formula; symmetry; system; functional; remark; result; measured
3R-CuO₂Rh; -; (0001)-plane biaxial strain: +3%; SevenNet-0 (machine-learned potential); without LO-TO splitting; ω_max(Γ) 578 cm^-1; -
berlinite aluminum orthophosphate; No. 154; under 5 GPa; DFT-PBE; -; electron effective mass m* 0.49 m0; -
Hf3SSe5; P3m1; -; PET-OMAD-S+D3(BJ) (machine-learned potential); -; "isotropic shear modulus μ (Hill approximation) 32.76 GPa; aggregate Young's modulus Y (VRH) 78.89 GPa; elastic modulus C11 116.5 GPa; elastic modulus C12 23.57 GPa; elastic modulus C13 16.89 GPa; elastic modulus C33 67.09 GPa"; -
AlGaNP; No. 25; -; BLYP; doubtful; D(E) averaged from about 0.2 eV below to about 0.2 eV above EF 0.026 states/eV per atom; -
CHf₃Mo₃N₅; No. 10; -; DFT-PBEsol; -; mean distance d_avg of the 6 nearest atoms from the Mo site 2.218 Å; -
FeO₆Sr₂Ta; No. 123; applied [100]–[001] shear of +2.25%; DFT-PBEsol; -; magnetic moment per atom 0.35 μB/atom; -
CdMgS₂; No. 166; (0001)-plane biaxial strain: +0.75%; DFT-PBE; -; mean atomic volume 19.6 Å3/atom; -
Ti2Ni; Fd-3m; -2.4% uniaxial strain along [001]; PET-MAD-S 1.6 (machine-learned potential); -; "total energy per atom referenced to zero strain 2.200 meV per atom; tension-positive uniaxial stress -1.810 GPa"; -
MoTaW₂; No. 216; -; DFT-PBEsol; without LO-TO splitting; ω_max(Γ) 232 cm^-1; -
Sc2YBAs4; Pmmm; at 5 GPa; DFT-r2SCAN; -; D(E) averaged from about 0.2 eV below to about 0.2 eV above EF 0.272 states/eV per atom; -
Ba₂CuS₃; No. 174; -; PET-OMat-S (machine-learned potential); -; formation energy -1.13 eV atom⁻¹; -
B₂FeO₄; No. 15; -; PBE+U; -; mean atomic volume 8.4 Å3/atom; -
paraelectric LN; -; -; PET-OMAD-S (machine-learned potential); -; mean atomic volume 10.6 Å3/atom; volume 10.29 Å³/atom (diffraction)
PbHgI4; R-3m; -; r²SCAN+rVV10; -; electron effective mass m* 0.50 m0; -
MoN₂Zr; No. 187; (10-10)-plane biaxial strain: +1%; DFT-PBE; -; D(E) averaged from about 0.2 eV below to about 0.2 eV above EF 0.385 states/eV per atom; -
CIn; No. 225; -; PET-OMat-S (machine-learned potential); without LO-TO splitting; ω_max(Γ) 369 cm^-1; -
CoLa₂O₆Zr; No. 123; -; DFT-PBEsol; doubtful; formation energy -2.88 eV atom⁻¹; -
Mg2ZrO4; Imma; -; DFT-PBEsol; -; distance from oxygen to the furthest atom in its first coordination sphere 2.135 Å; -
HgS₂Se₂SiZn; No. 81; (110)-plane biaxial strain: +3%; MACE-MPA-0 (machine-learned potential); -; "total energy per atom referenced to zero strain 9.032 meV per atom; mean biaxial stress (tension positive) 1.855 GPa"; -
CsCl-type LaZn; -; -; DFT-PBEsol; -; "D(E) averaged from about 0.2 eV below to about 0.2 eV above EF 0.998 states/eV per atom; ⟨vF⟩ 4.435 10⁵ m/s"; -
Fe2Co2PtNi; P4mm; +3.6% biaxial strain in the (001) plane, other dimensions held; DFT-PBE; doubtful: the k-mesh, or the interpolation on it, may be too coarse; "D(E) averaged from about 0.2 eV below to about 0.2 eV above EF 0.739 states/eV per atom; near-EF spin polarization -57.09 %"; -
KO₆YZr₂; No. 38; -; MACE-MPA-0+D3(BJ) (machine-learned potential); -; min. optical phonon freq. at Γ (imag. as negative) -67.97 cm^-1; -
pyrite-type platinum diantimonide; -; -; DFT-PBEsol; -; mean atomic volume 22.5 Å3/atom; volume 22.28 Å³/atom (diffraction)
GePbSi₁₄; No. 115; -; PET-OMat-S (machine-learned potential); -; formation energy 0.09 eV atom⁻¹; -
HfN₃NbTa; No. 107; -; SCAN; doubtful: it includes the strain energy of another functional's geometry; formation energy -1.37 eV atom⁻¹; -
Cd₂SeTe; No. 115; -; DFT (LDA); doubtful: it includes the strain energy of another functional's geometry; ΔE relative to P3m1 -6.79 meV per atom; -
alpha-tungsten diphosphide; -; (010)-plane biaxial strain: -0.5%; DFT-PBEsol; -; mean atomic volume 14.4 Å3/atom; unstrained WP2 (C2/m): volume 14.60 Å³/atom (diffraction)
silver(I) chloride (AgCl); No. 186; -; PBE+D3(BJ); -; mean atomic volume 26.6 Å3/atom; AgCl (Fm-3m): volume 21.33 Å³/atom (diffraction)
calcium subnitride (Ca₂N); No. 166; -; DFT-PBE; -; formation energy -0.77 eV atom⁻¹; -
rock-salt NaBr; Fm-3m; +1.5% biaxial strain in the (111) plane; DFT-PBE; -; "total energy per atom referenced to zero strain 0.926 meV per atom; mean biaxial stress (tension positive) 0.502 GPa"; -
HfO₅W; No. 51; -; DFT-PBEsol; -; "isotropic shear modulus μ (Hill approximation) 85.09 GPa; aggregate Young's modulus Y (VRH) 224.3 GPa; Poisson's ratio νH in the Hill approximation 0.318; polycrystalline longitudinal sound velocity 6.159 km/s; transverse acoustic velocity vT in polycrystalline form 3.182 km/s; Debye temperature derived from elastic moduli 457.2 K"; -
HfO₆SnZn₂; No. 146; (0001)-plane biaxial strain: -1%; DFT-PBEsol; doubtful; perpendicular strain ε⊥ along the (0001) normal 0.970 %; -